Computed values

[revPBE0] orthorhombic InAl2P2Sb (Imm2): theoretical energy band gap = 1.85 eV
[DFT (r2SCAN)] T′-La2CuO4 (I4/mmm), -2% biaxial strain in the (001) plane: theoretical energy band gap = 0.00 eV
[hybrid DFT (HSE06)] triclinic Cs2Ag2ZrS3Se (P1): theoretical energy band gap = 2.98 eV
[DFT-PBEsol] orthorhombic Ti4Ru3Al (Pmmm): theoretical energy band gap = 0.00 eV
[DFT (r2SCAN)] hexagonal Hf4AuGeC2 (P-6m2): theoretical energy band gap = 0.00 eV
[HLE17] h-boron nitride: theoretical energy band gap = 5.17 eV; vs experiment: band gap 5.9 eV (hexagonal, direct)
[hybrid DFT (HSE06)] Y4Au3Li (P4/mmm), -2.4% biaxial strain in the (001) plane: theoretical energy band gap = 0.00 eV
[mTASK] tetragonal AlBN2 (P-4m2), (001) in-plane biaxial strain of +2%: theoretical energy band gap = 4.08 eV
[HLE17] hexagonal KIF2 (P63/mmc), (10-10) in-plane biaxial strain of -1.5%: theoretical energy band gap = 2.60 eV
[hybrid DFT (HSE06)] chalcopyrite MgSiP2 (I-42d), +1% uniaxial strain along [100]: theoretical energy band gap = 1.97 eV; vs experiment: unstrained MgSiP2 (chalcopyrite, I-42d): band gap 2.34 eV (UV-vis-NIR transmittance)
[LC-ωPBE] tetragonal MgGa2SnN4 (I-42m): theoretical energy band gap = 7.56 eV
[DFT (r2SCAN)] tetragonal Ag3BiTe4 (I4/mmm): theoretical energy band gap = 0.00 eV